Simulation summary

Ta4Pt5Pd (P4/mmm, #123), +4.5% uniaxial strain along [100] by GGA-PBEsol -> average volume per atom 16.0 Å3/atom
Fe7Ni2 (P-3m1, #164) by SevenNet-l3i5 (machine-learned potential) -> average volume per atom 11.5 Å3/atom
Cd5MgSTe5 (Pmm2, #25) by GGA-PBEsol -> average volume per atom 32.1 Å3/atom
Sr2RuZnO6 (C2/m, #12) by CHGNet 0.3.0 (machine-learned potential) -> average volume per atom 12.7 Å3/atom
Ti3Mo4 (I4/mmm, #139), +0.8% biaxial strain in the (001) plane by HSEsol -> average volume per atom 15.6 Å3/atom
Ce2N2Cl5 (Cmmm, #65), at 2 GPa by r2SCAN meta-GGA -> average volume per atom 25.2 Å3/atom
CaCoZn3 (Pm-3m, #221) by GGA-PBEsol -> average volume per atom 18.6 Å3/atom
CaPdSnGe (R3m, #160) by r2SCAN meta-GGA -> average volume per atom 23.6 Å3/atom
CeAu2Ga2 (I4/mmm, #139) by GGA-PBEsol -> average volume per atom 19.7 Å3/atom
Mn3NbZn8 (P3m1, #156), at 15 GPa by GGA-PBEsol -> average volume per atom 12.2 Å3/atom
Ag (Im-3m), at 2 GPa by PET-OMat-S (machine-learned potential) -> average volume per atom 17.5 Å3/atom [experimental value: Ag (Fm-3m) at ambient pressure: volume 17.05 Å³/atom (293 K, diffraction)]
Zr4Co7Ge6 (Im-3m, #229) by r2SCAN meta-GGA -> average volume per atom 14.1 Å3/atom
W2CrSe4Te2 (P3m1, #156) by rev-vdW-DF2 -> average volume per atom 22.3 Å3/atom
Bi2MoO6 (Aea2, #41) by r2SCAN meta-GGA -> average volume per atom 14.1 Å3/atom [experimental value: Bi2MoO6 (Pca21): volume 13.59 Å³/atom (diffraction)]
C4H10N2S4 (P2_1/c, #14), at 8 GPa by PET-OMAD-S+D3(BJ) (machine-learned potential) -> average volume per atom 8.1 Å3/atom
KBiF6 (R-3, #148) by GGA-PBEsol -> average volume per atom 16.2 Å3/atom [experimental value: KBiF6 (P-4c2): volume 17.33 Å³/atom (diffraction)]
CrTi2HfN4 (Cmmm, #65), -0.5% uniaxial strain along [010] by PET-OMat-S (machine-learned potential) -> average volume per atom 9.9 Å3/atom
CuTa2O6 (P-42_1m, #113) by GGA-PBEsol -> average volume per atom 11.4 Å3/atom
Mn6CN2 (P-31m, #162), at 10 GPa by r2SCAN meta-GGA (remark: doubtful) -> average volume per atom 9.6 Å3/atom
YGe3 (Cmcm, #63) by HSE06 hybrid DFT -> average volume per atom 20.5 Å3/atom
SiC (P3m1), +1% uniaxial strain along [1-100] by DFT-LDA -> average volume per atom 10.3 Å3/atom [experimental value: unstrained SiC (R3m): volume 10.33 Å³/atom (diffraction)]
TaRuW2Mo2 (I4/mmm) by GGA-PBEsol -> average volume per atom 15.5 Å3/atom
NiCu5 (Cmmm), at 2.5 GPa by HSE06 hybrid DFT -> average volume per atom 11.5 Å3/atom
VZnCd2Sn3 (C2/m) by SevenNet-l3i5 (machine-learned potential) (remark: not the ground state; doubtful: it relaxed to a cell whose proportions differ from the given one's by over 8%) -> average volume per atom 23.2 Å3/atom